* Cd1 Ga2 O6 Si1 (space group P-3m1): HSE06+D3(BJ) calculated energy gap 2.09 eV
* O1 Sn1 (space group Pmn21): HLE16 calculated energy gap 2.23 eV; vs lab value: O1 Sn1 (P4/nmm): band gap = 0.7 eV (indirect, approximate)
* N4 Nb1 Ta1 Ti2 (space group P3m1): optB88-vdW calculated energy gap 0.00 eV
* FeB-type MnB (space group Pnma), +1% biaxial strain in the (100) plane: r2SCAN meta-GGA calculated energy gap 0.00 eV; vs lab value: unstrained MnB (Pnma): band gap = 0 eV (a metal, no gap)
* Al3 As5 B2 (space group I-4m2): DD-r²SCANH calculated energy gap 1.37 eV
* zinc-blende GaN (space group F-43m), +2.4% biaxial strain parallel to (110), zero out-of-plane strain: HSE12s calculated energy gap 2.76 eV; vs lab value: unstrained GaN (zincblende, F-43m): band gap = 3.3 eV (extrapolated to 0 K)
* Ag1 Cl5 Na4 (space group R-3m): PBEsol0 calculated energy gap 5.18 eV
* Be2CdZn2S5 (space group R3m), +3% biaxial strain in the (11-20) plane, other dimensions held: AK13 calculated energy gap 3.31 eV
* Al3 P2 Sb1 (space group I-4m2): HSE06 hybrid DFT calculated energy gap 1.69 eV
* Bi3 Br4 Sb1 Te4 (space group Cm): DD-RSH-CAM calculated energy gap 1.75 eV
* half-Heusler ErPdBi: HSE03 calculated energy gap 0.00 eV
* Cd1 Hg2 Mg1 Se4 (space group I-42m), uniaxial [100] strain of +1.6%, laterally clamped: PBEsol+D3(BJ) (remark: doubtful: the gap is so narrow that the bands may be crossed or inverted) calculated energy gap 0.10 eV
* CuTi2SbP2 (space group Pmm2): SG4 calculated energy gap 0.00 eV
* Ag3NbSeTe3 (space group R3m): AM05 (remark: doubtful: the gap is so narrow that the bands may be crossed or inverted) calculated energy gap 0.14 eV
* Ag1 Na1 S1 (space group P4/nmm): mBEEF (remark: doubtful: the cell isn't fully relaxed) calculated energy gap 0.94 eV
* Ag1 Na2 O2 Rb1 (space group Pnnm), fixed RbNa2AuO2 cell: optB88-vdW calculated energy gap 1.82 eV
* Mg3Sc2Ru (space group P4/mmm): HSE12+SOC calculated energy gap 0.00 eV
* As1 Li1 Sr1 (space group P-6m2): PBE0@PBE calculated energy gap 1.94 eV
* Ga2 S2 Te2 Zn1 (space group C2): rVV10 calculated energy gap 0.80 eV
* H2 O6 Sb2 Zr1 (space group P-3m1): rVV10 (remark: doubtful: it relaxed to a cell whose proportions differ from the given one's by over 8%) calculated energy gap 2.77 eV
* Br1 Cl1 Cu1 Li4 N1 (space group Imm2): GW (G0W0@r²SCAN) calculated energy gap 2.13 eV
* cubic perovskite CsMgCl3, under an applied pressure of 1 GPa: DD-RSH-CAM calculated energy gap 7.39 eV; vs lab value: CsMgCl3 (P63/mmc) at ambient pressure: band gap = 8.5 eV
* Ir1 Nb1 Zr2 (space group Ama2), fixed Ta2NbIr cell: HSE06 hybrid DFT calculated energy gap 0.00 eV
* Ga1 Ni1 O3 (space group P63/mmc), (11-20) plane strained biaxially by -0.5%: rev-vdW-DF2 calculated energy gap 0.00 eV
* Ag1 Pd2 Pt1 (space group P4/mmm), fixed MgPtPd2 cell: HSE06 hybrid DFT calculated energy gap 0.00 eV
* Ca1 Cr4 Mn1 Se8 (space group F-43m): DFT-LDA calculated energy gap 0.47 eV
* Al1 Ga1 In2 Se6 (space group P1): HSE06 hybrid DFT calculated energy gap 1.97 eV
* H1 Li1 O3 Sc2 (space group Immm): PBEsol+SOC calculated energy gap 1.52 eV
* AuTaF6 (space group P42/mcm): HISS+SOC calculated energy gap 4.06 eV
* Co1 F6 Sn1 (space group R-3): HSE06 hybrid DFT calculated energy gap 4.15 eV
* C4 Si3 Ti1 (space group P-4m2): SCAN calculated energy gap 1.33 eV
* Hf1 Pt1 S1 Se3 (space group P3m1), under an applied pressure of 6 GPa: r²SCAN+D3(BJ) calculated energy gap 0.00 eV